crystal	symmetry	system	theory	remark	atomic volume [Å^3/atom]	expt.
LaAuGa6	P4/mmm	+2% biaxial strain in the (100) plane	HSE06	-	20.1	-
Cu2CdSnSe2S2	Fmm2	-	r2SCAN	-	22.8	-
LaBiO2Se	I4mm	-	MACE-MPA-0+D3(BJ) (machine-learned potential)	-	19.4	-
In3Al2P2Bi3	R3m	-	r2SCAN+SOC	-	30.7	-
La₂MnO₄	I4/mmm, #139	at 16 GPa	HSE06	-	13.1	-
Pb₅SSe₃Te	I4mm, #107	-1.5% uniaxial strain along [001]	PET-OMat-S (machine-learned potential)	-	30.5	-
Pd7Cu	Fm-3m	-	PET-OMat-S (machine-learned potential)	-	14.9	-
AlBNAs	R3m, #160	-1% biaxial strain in the (11-20) plane	PBEsol	-	12.2	-
Cu₄TiTe₄	I-42m, #121	-	r2SCAN	-	23.8	-
BaTiIrGa	F-43m, #216	-	SevenNet-l3i5 (machine-learned potential)	-	19.0	-
Ba2CaSnSe4	P2/m	-	PBEsol	-	30.4	-
Co4N	Pm-3m	-1.5% biaxial strain in the (111) plane	PBEsol	-	9.7	-
HfZrPtTe₆	Cm, #8	-	r2SCAN+rVV10	-	29.7	-
Gd₃CuAg₂O₆	C2/m, #12	-	r2SCAN	-	16.8	-
Ga2Al3P5	R3m	at 4 GPa	GFN1-xTB (tight binding)	-	20.7	-
RbNaZn2Bi2	P-3m1	-	r2SCAN	-	31.0	-
In₅PAs₃Sb	Imm2, #44	-	BLYP	-	32.3	-
SrMg₂Ti₂O₇	Imm2, #44	-3% uniaxial strain along [100]	rigid-ion Morse (force field)	doubtful	11.2	-
NbVAu2	P4/mmm	-1.5% biaxial strain in the (110) plane	PBEsol	-	15.7	-
Li2SrPbBi2	P-3m1	-	r2SCAN	-	28.1	-
Ti₂WNi	Immm, #71	-	PBEsol	-	14.2	-
3R-molybdenum ditelluride	-	+3% biaxial strain in the (0001) plane	LDA	-	25.0	unstrained MoTe2 (P63/mmc): volume = 24.96 Å³/atom (diffraction)
SrAu₂AgAl₂	C2/m, #12	-	HSE06	-	21.4	-
CoCu2Pd2	P3m1	at 16 GPa	mBEEF	-	12.9	-